Compound	Symmetry	System	Method	Remark	Result	experimental value
CaAgSeCl	R-3m	-	r2SCAN+rVV10	-	average volume per atom 24 Å³/atom	-
GaAsS4	I-4	at 3 GPa	rev-vdW-DF2	-	average volume per atom 21 Å³/atom	-
GaCl	C2/m	shear strain of +3.6% between the [100] and [010] directions	HSE06+D3	-	computed bandgap energy 1.3 eV	-
CsK2AsO4	I-42m	-	MACE-MPA-0 (machine-learned potential)	without LO-TO splitting	ω_max(Γ) 742 cm-1	-
LiO	P-62m	+3% uniaxial strain parallel to [1-100]	r2SCAN	-	average lateral strain -0.420 %	-
kesterite Cu2ZnSnS4	-	-	PBEsol+D3(BJ)	-	average volume per atom 19 Å³/atom	volume = 20.02 Å³/atom (293 K, diffraction)
ordered Ta0.5Nb0.5CoSi	P-4m2	(001) biaxial strain, ε = +0.75%	r2SCAN+rVV10	-	elastic strain energy 2.014 meV/atom; ⟨σ_∥⟩ (tension positive) 3.008 GPa	-
Sb2CrO2S3	I4/mmm	-	HISS	-	total magnetic moment per atom 0.3 μB/atom	-
alpha-O	C2/m	-	PBEsol+D3(BJ)	-	total magnetic moment per atom 1.0 μB/atom	-
CaZnOS	P63mc	-	PBEsol+D3	-	frequency of the lowest Γ-point optical mode (negative values denote imaginary frequencies) 74.76 cm-1	-
CsNdS2	R-3m	-	HSE06	-	average volume per atom 31 Å³/atom	-
MgHgSe2	I-42d	-	r2SCAN	-	average volume per atom 28 Å³/atom	-
Mg2C	Fm-3m	+1.5% biaxial strain in the (001) plane	SevenNet-0+D3(BJ) (machine-learned potential)	-	average volume per atom 13 Å³/atom	-
ordered Cd0.2Hg0.8Se0.6Te0.4	Imm2	-	PBEsol	-	VRH shear modulus G 13.71 GPa; Young's modulus (Voigt–Reuss–Hill average) 37.50 GPa; Poisson's ratio (Voigt–Reuss–Hill average) 0.367; longitudinal wave velocity of the polycrystalline aggregate 2.942 km/s; transverse sound velocity v_t of the polycrystalline aggregate 1.348 km/s; θ_D from the mean sound velocity 144.0 K	-
ordered Mg0.25Cd0.5Hg0.25S	Pm	-2.4% uniaxial strain parallel to [001]	PBEsol	-	computed bandgap energy 1.1 eV	-
Ir2Ag	I4/mmm	-	r2SCAN	-	ρ_calc 17.79 g/cc; average nearest-neighbour interatomic distance 2.653 angstrom; unit cell dimension a 2.740 angstrom; c-axis lattice parameter 12.24 angstrom; ⟨d_NN⟩ (Ag site, 12-fold coordination) 2.861 angstrom	-
LaScGe2O7	C2	-	optB88-vdW	-	computed bandgap energy 4.1 eV	-
NaBaLaI6	P3	-	HSE06+BSE	doubtful	binding energy of the first direct exciton 0.800 eV; lowest bright exciton energy 3.198 eV; n at 589 nm including e–h interaction 2.250	-
Al4NP3	R3m	-	HSE06	-	computed E_g (direct) 1.203 eV; hole effective mass (harmonic mean over directions) 0.389 mₑ; VRH shear modulus G 48.06 GPa; Young's modulus (Voigt–Reuss–Hill average) 124.7 GPa; C11 159.8 GPa; C12 75.38 GPa	-
CdPSeO2	C2/m	-	rVV10	-	frequency of the lowest Γ-point optical mode (negative values denote imaginary frequencies) 24.91 cm-1	-
CaZn2GaAl	Imm2	-	PBEsol	-	frequency of the lowest Γ-point optical mode (negative values denote imaginary frequencies) 103.3 cm-1; λ_ep 0.382; electronic mean free path ℓ at 300 K 10.73 nm	-
Zn5STe4	R3m	-	PET-MAD-S 1.6 (machine-learned potential)	without LO-TO splitting	ω_max(Γ) 305 cm-1	-
KLi2F3	I4/mmm	on the lattice of RbLi2F3	PBEsol	without LO-TO splitting	ω_max(Γ) 464 cm-1	-
AgCuGa2O4	P-6m2	-	r2SCAN	-	formation energy -1.5 eV atom⁻¹	-